Mg4 O7 V3 (C2/m)
functional: r2SCAN+U
density ρ: 4.47 g/cc
signed distance to the hull of all other phases (positive above): 0 meV per atom

double perovskite Ca2FeOsO6 (P2_1/c)
functional: r2SCAN+U
modulus of rigidity (G): 85 GPa
Young's modulus of elasticity: 220 GPa

Cu4 In1 Y1 (P6_3mc)
functional: DFT (r2SCAN)
density ρ: 8.20 g/cc
signed distance to the hull of all other phases (positive above): 21 meV per atom
cohesive energy (E_coh): 3.97 eV per atom
DOS(EF): 0.10 per eV per atom

K5Ba4Ru2Nb8O30 (P4/m)
functional: DFT (r2SCAN)
remark: the magnetic order is undecided
max. atomic moment: 0.87 μB
magnetisation μ0M: 0.05 T
magnitude of the spin polarization at the Fermi level: 98 %
magnetic energy difference ΔE = E_other − EFM (lowest-energy other order): -4.1 meV per magnetic atom

Ba2CrS4 (Pnma), (001) surface
functional: DFT (r2SCAN)
E_surf: 0.29 J m-2

Co3Au (Pmmn)
functional: DFT (r2SCAN)
density ρ: 12.36 g/cc
signed distance to the hull of all other phases (positive above): 135 meV per atom
cohesive energy (E_coh): 4.27 eV per atom
DOS(EF): 0.62 per eV per atom

AuGa3O6 (P21/c)
functional: DFT (r2SCAN)
volume per atom: 10.9 A^3/atom

Co3 V1 Y1 (Pmmn)
functional: DFT (r2SCAN)
formation energy: -0.09 eV per atom

Mn1 O3 Sc1 (Cm)
functional: DFT (r2SCAN)
magnetic moment per atom: 0.00 μB/atom

B1 Fe1 W1 (Pnma)
functional: DFT (r2SCAN)
density ρ: 13.25 g/cc
signed distance to the hull of all other phases (positive above): 14 meV per atom
cohesive energy (E_coh): 6.58 eV per atom
DOS(EF): 0.57 per eV per atom

tetragonal WO3 (P4/nmm)
functional: hybrid DFT (HSE06)
magnetic moment per atom: 0.00 μB/atom

beta-PdCu
functional: OFR2
formation energy: -0.11 eV per atom
lab value: formation enthalpy = -25.3 kJ/mol, or -0.131 eV/atom

Al1 Li1 O2 (I-42d), (111) surface plane
functional: DFT (r2SCAN)
E_surf: 1.69 J m-2

Al1 Ba1 O4 Rh1 (P4/nmm)
functional: DFT (r2SCAN)
magnetic moment per atom: 0.00 μB/atom

Br6 C1 Cs7 N1 (R3)
functional: diffusion Monte Carlo on cohesion (with LDA's fixed nodes, against r2SCAN)
diffusion Monte Carlo correction to the cohesive energy: 0.15 eV per atom

V2Mn6Ru16CuAl6Si (Fm-3m)
functional: DFT (r2SCAN)
max. atomic moment: 2.96 μB
magnetisation μ0M: 0.00 T
magnitude of the spin polarization at the Fermi level: 0.00 %
magnetic energy difference ΔE = E_other − EFM (lowest-energy other order): -79 meV per magnetic atom

Fe4Rh3Pd (P4/nmm)
functional: DFT (r2SCAN)
volume per atom: 13.5 A^3/atom

Be1 F4 Li2 (Pnma)
functional: r2SCAN+rVV10
modulus of rigidity (G): 37 GPa
Young's modulus of elasticity: 92 GPa

Co2 Sb1 Te1 (P-6m2), (11-23) surface plane
functional: DFT (r2SCAN)
E_surf: 0.79 J m-2

Cu1 O2 V1 (R-3m)
functional: r2SCAN+rVV10
B0: 171 GPa

Fe4 Mo2 O9 (P-1)
functional: r2SCAN+U
density ρ: 5.73 g/cc
signed distance to the hull of all other phases (positive above): 29 meV per atom

Li3FeN2 (Pmma)
functional: DFT (r2SCAN)
density ρ: 3.26 g/cc
signed distance to the hull of all other phases (positive above): 33 meV per atom
cohesive energy (E_coh): 3.70 eV per atom

GeS4 (Fdd2)
functional: r2SCAN+rVV10
calculated smallest valence-to-conduction band separation at the same k-point: 2.69 eV

Bi2 Ge1 Te4 (R-3m), (0001) surface plane
functional: r2SCAN+D4
VBM depth below vacuum: 5.37 eV

Al3 In1 N4 (Cm)
functional: DFT (r2SCAN)
volume per atom: 11.6 A^3/atom

Mn1 Ru3 Si6 (P-4c2), double counting: fixed, bands: pbesol, kelvin: 600
functional: PBEsol+DMFT at 600 K with a fixed double counting
magnetic-ion character at the poorer band edge in DMFT, set to 0 if gapless or if a wide band determines the gap: 0.00 %

TiNiGe (R3m), (10-17) surface, no spin
functional: DFT (r2SCAN)
E_surf: 2.27 J m-2

N4 Ti3 Zr1 (Pm-3m)
functional: DFT (r2SCAN)
modulus of rigidity (G): 184 GPa
Young's modulus of elasticity: 453 GPa

As5 Cu1 Sn3 (Cm)
functional: r2SCAN+rVV10
density ρ: 5.90 g/cc
signed distance to the hull of all other phases (positive above): 29 meV per atom
cohesive energy (E_coh): 3.37 eV per atom
DOS(EF): 0.15 per eV per atom

B23 Ba3 Be1 Li3 (P4mm)
functional: DFT (r2SCAN)
B0: 135 GPa

CaPd2O2(SeO4) (P-1)
functional: DFT (r2SCAN)
volume per atom: 13.7 A^3/atom

Ge1 Sb4 Se4 (P-3m1)
functional: r2SCAN+D4
volume per atom: 27.5 A^3/atom